Computed values

DFT-PBE run on rhombohedral GaScO3 (R32) finished: ρ = 4.885 g cm⁻³, mean nearest-neighbour distance = 2.016 angstrom, a = 5.210 angstrom, unit-cell parameter c = 14.11 angstrom, mean bond length at the Ga site for 6-fold coordination = 2.053 angstrom
DFT (r2SCAN) run on B2 nickel monoaluminide, neutral interstitial nitrogen atom, 32-atom supercell finished: largest displacement of a host atom = 0.402 angstrom
DFT (r2SCAN) run on trigonal C5Si (P3m1), biaxially strained by +0.75% in the (0001) plane ({111} in cubic notation) finished: calculated largest eigenvalue gap in the neighborhood of the Fermi level = 1.615 eV, calculated HOMO-LUMO gap = 1.615 eV
MACE-MPA-0 (machine-learned potential) run on orthorhombic ordered In0.25Al0.75As (Amm2), neutral indium monovacancy, 32-atom host supercell, chemical potentials taken from the elemental phases finished: defect formation enthalpy ΔHf = 2.45 eV
DFT-PBEsol run on Co2FeSi (Fm-3m), neutral Fe-on-Co antisite, 32-atom cell finished: net spin magnetisation per cell = 42.52 μ_B, maximum atom-resolved spin moment = 2.708 μ_B
WC run on rhombohedral GaBSb2 (R3m), (11-20) surface, t_film = 6.0 Å (remark: doubtful) finished: electronic density of states near the Fermi level (within about 0.2 eV) = 0.108 states/eV per atom
DFT-PBEsol run on rhombohedral InLiAsCl (R3m), (11-20) surface, t_film = 6.3 Å finished: E_surf = 0.46 J m⁻²
HSE06@PBE run on orthorhombic Au2K2GeSe4 (Fddd), (010) surface, t_film = 14.0 Å finished: E_vac − E_CBM = 3.56 eV
DFT-PBEsol run on L11 CuNi (R-3m) finished: a = 2.470 angstrom, unit-cell parameter c = 12.21 angstrom
PBE+D3(BJ) run on monoclinic MoWNb2S8 (Cm), 2D sheet, 1-layer finished: formation energy = -0.96 eV per atom
DFT-PBEsol run on t-hafnium(IV) oxide finished: calculated bandgap = 4.44 eV [measured: HfO2 (amorphous): band gap = 5.7 eV (electron energy loss spectroscopy)]
rev-vdW-DF2 run on Mg4HfZrO8 (C2/m), neutral Hf-on-Mg antisite (6-fold site), 28-atom cell (remark: doubtful: the moment doesn't fit the electron count, so bands are partly filled on this k-mesh) finished: net spin magnetisation per cell = 1.396 μ_B, maximum atom-resolved spin moment = 0.546 μ_B
DFT-PBE run on antimony mononitride, 2D sheet (remark: doubtful) finished: lattice parameter b = 4.149 angstrom
DFT-PBEsol run on rhombohedral Ta2LiKO6 (R3), neutral lithium-on-tantalum antisite (site 2 of 2), 30-atom host supercell, chemical potentials taken from the elemental phases (remark: doubtful) finished: defect formation enthalpy ΔHf = 11.95 eV
DFT (LDA) run on Sn4Pb3GeSe8, sheet (remark: doubtful) finished: formation energy = -0.31 eV per atom
DFT (LDA) run on orthorhombic Ga2Al2As3Sb (Pmm2) (remark: doubtful: it includes the strain energy of another functional's geometry) finished: alloy formation enthalpy from the Pmm2 parent compounds Al4As3Sb and Ga4As3Sb = 3.647 meV per atom
DFT-PBEsol run on cubic barium dichloride finished: εs = 7.6 [measured: BaCl2 (Pnma): static permittivity = 9.81 (298 K)]
vdW-DF2 run on alpha-silver gallate, neutral gallium monovacancy, 28-atom supercell finished: calculated largest eigenvalue gap in the neighborhood of the Fermi level = 1.207 eV, calculated HOMO-LUMO gap = 0.000 eV [measured: undoped AgGaO2 (3-layer polytype, R-3m): band gap = 2.5 eV (powder, diffuse reflectance)]
DFT (LDA) run on AlGaP2 (Pmmn), (001) surface, 21.6 Å film finished: electronic density of states near the Fermi level (within about 0.2 eV) = 0.396 states/eV per atom
DFT-PBE run on trigonal K2Ge2CS (P3m1) finished: calculated bandgap = 0.00 eV
PET-OMat-S (machine-learned potential) run on AgCuSn (I4/mmm) finished: bulk elastic modulus = 76 GPa
AM05 run on rhombohedral Al2ScYO6 (R32) finished: average volume per atom = 9.8 Å^3/atom
PET-MAD-S 1.6+D3(BJ) (machine-learned potential) run on monoclinic ScSb3Se2Te4 (Pm) finished: bulk elastic modulus = 27 GPa
DFT-PBEsol run on Ni2Mn, film, in (110) orientation,, thickness ≈ 8 Å, Li substituted for the outermost Ni finished: electronic density of states near the Fermi level (within about 0.2 eV) = 0.709 states/eV per atom, spin polarisation of the electronic states near the Fermi level = -38.84 %, maximum atom-resolved spin moment = 3.498 μ_B